Calculations on ordered In0.2Ga0.8Sb (space group R3m) ((0001) in-plane biaxial strain of +2.4%, no out-of-plane cell relaxation) with PBEsol (remark: without LO-TO splitting) yield a highest zone-center phonon of 203 cm-1.
Calculations on Mg3Hf4Zr2N3 (space group P-1) with PBEsol yield a longitudinal speed of sound in a polycrystal of 4.497 km/s, a transverse speed of sound in a polycrystal of 2.291 km/s and an elastic Debye temperature of 296.7 K.
With MACE-MPA-0 (machine-learned potential), we obtain for Zn2GeO4 (space group Cmmm) (remark: without LO-TO splitting) a highest zone-center phonon of 671 cm-1. Experiment gives Zn2GeO4 (R-3) a highest zone-centre phonon of 802 cm⁻¹ (micro-Raman).
With PET-MAD-S 1.6 (machine-learned potential), we obtain for RhPdZnAl (space group P4mm) a bulk modulus of 154 GPa.
With HSE06, we obtain for KAuTe2 (space group P4/mbm) (using the KAuSe2 cell parameters) a computed smallest direct gap of 1.486 eV.
With rev-vdW-DF2, we obtain for LaYLuF3Br6 (space group Cm) an energy of mixing from YLu2F3Br6 and La2YF3Br6 in the C2/m structure of 1.777 meV/atom.
Calculations on ZnCdAl2Br8 (space group P1) with LDA yield an electron effective mass of 0.52 m_e.
Calculations on ordered Sn0.4Si0.6 (space group Imm2) with GFN1-xTB (tight binding) yield a volume of 26 Å³/atom.
Calculations on Sc6Sn2SiTe3 (space group C2/m) (0.5 GPa) with r2SCAN yield a lattice constant a of 7.108 Å, a lattice constant b of 12.30 Å, a lattice constant c of 7.196 Å, a density of 5.134 g/cm³, a mean distance to the nearest neighbour of 2.821 Å and a shortest distance from Sn to its first shell of neighbours of 2.875 Å.
Calculations on Zr8AlIn (space group P4/m) with HSE06 yield a lowest optical phonon at the zone centre (negative if imaginary) of 97.99 cm⁻¹.
With r2SCAN, we obtain for Zn7P (space group Fm-3m) (using the Cu7P cell parameters) a density of states within about 0.2 eV of the Fermi level of 0.252 states/eV per atom.
With BEEF-vdW, we obtain for HfV5 (space group P-3m1) a computed band gap of 0.0 eV.
Calculations on ordered PbSe0.25Te0.75 (space group P4/mmm) with mTASK yield a computed band gap of 1.3 eV.
With HSE06, we obtain for Mg6TiO8 (space group Fm-3m) (uniaxially strained by -1.5% along [001]) a lowest optical phonon at the zone centre (negative if imaginary) of 189.8 cm⁻¹.
Calculations on BaMnSnSb (space group Cmcm) with PBEsol yield a density of states within about 0.2 eV of the Fermi level of 0.539 states/eV per atom, a spin polarisation near the Fermi level of -6.61 %, a shear modulus (Hill average) of 22.81 GPa, a Young's modulus (Hill average) of 59.37 GPa, a largest spin moment on one atom of 3.005 μB and a Poisson's ratio (Hill average) of 0.301.
Calculations on Mo2CoB2 (space group Immm) with PBEsol yield a formation energy of -0.6 eV/atom.
Calculations on L12 HfIr3 (sheared by +2.25% between the [001] and [110] axes) with PET-OMat-S (machine-learned potential) yield an energy relative to the unstrained cell of 4.950 meV/atom and a shear stress of 4.505 GPa.
With PBEsol, we obtain for MnZn2CoSe4 (space group P-42m) (-0.75% uniaxial strain along [001]) (remark: doubtful) a volume of 21 Å³/atom.
With r2SCAN, we obtain for K3CuO2 (space group Ibam) a formation energy of -1.1 eV/atom.
With r2SCAN+SOC, we obtain for beta-Nb2C (space group P-31m) a density of states within about 0.2 eV of the Fermi level of 0.416 states/eV per atom.
Calculations on LaSc3N4 (space group P-43m) with PBEsol yield a lowest optical phonon at the zone centre (negative if imaginary) of 151.9 cm⁻¹, a mean lattice thermal conductivity at 300 K of 22.34 W/(m K) and a mean lattice thermal conductivity at 300 K with a single isotope of each element of 22.35 W/(m K).
With optPBE-vdW, we obtain for TaRhPtPd (space group I-4m2) a density of states within about 0.2 eV of the Fermi level of 0.618 states/eV per atom and a mean Fermi velocity of 3.789 10⁵ m/s.
Calculations on InVO2 (space group R-3m) with HSE03 yield a volume of 13 Å³/atom.
Calculations on Ca2In2S5 (space group P-3m1) (-0.8% (0001) biaxial strain) with r2SCAN+D3(BJ)-ATM yield a computed smallest direct gap of 1.210 eV.
Calculations on La6Te4SO (space group C2/m) (4 GPa) with r2SCAN yield a longest distance from O to its first shell of neighbours of 2.708 Å and a change in volume of -5.272 %.
Calculations on BaMgZnGa2 (space group F222) with r2SCAN yield a density of states within about 0.4 eV of the Fermi level of 0.471 states/eV per atom.
Calculations on MgZr2Ga (space group P4/mmm) with HSE06 yield an elastic constant C33 of 120.8 GPa, an elastic constant C44 of 82.33 GPa, a Poisson's ratio (Hill average) of 0.293, a longitudinal speed of sound in a polycrystal of 5.085 km/s, a transverse speed of sound in a polycrystal of 2.751 km/s and an elastic Debye temperature of 337.0 K.
Calculations on Zr2GeAsTe2 (space group P-4m2) with LDA (remark: without LO-TO splitting) yield a highest zone-center phonon of 244 cm-1.
Calculations on Sc2S (space group P4/nmm) (-0.75% (100) biaxial strain) with HSE06 yield a lowest optical phonon at the zone centre (negative if imaginary) of 123.6 cm⁻¹.
With r2SCAN, we obtain for TlBiS2 (space group R3m) a lowest optical phonon at the zone centre (negative if imaginary) of 37.82 cm⁻¹.
With r2SCAN+D3(BJ), we obtain for YLu2F3Br6 (space group C2/m) a volume of 28 Å³/atom.
With PBEsol+D3(BJ), we obtain for ZnIn3AsSe4 (space group P1) a computed smallest direct gap of 0.748 eV.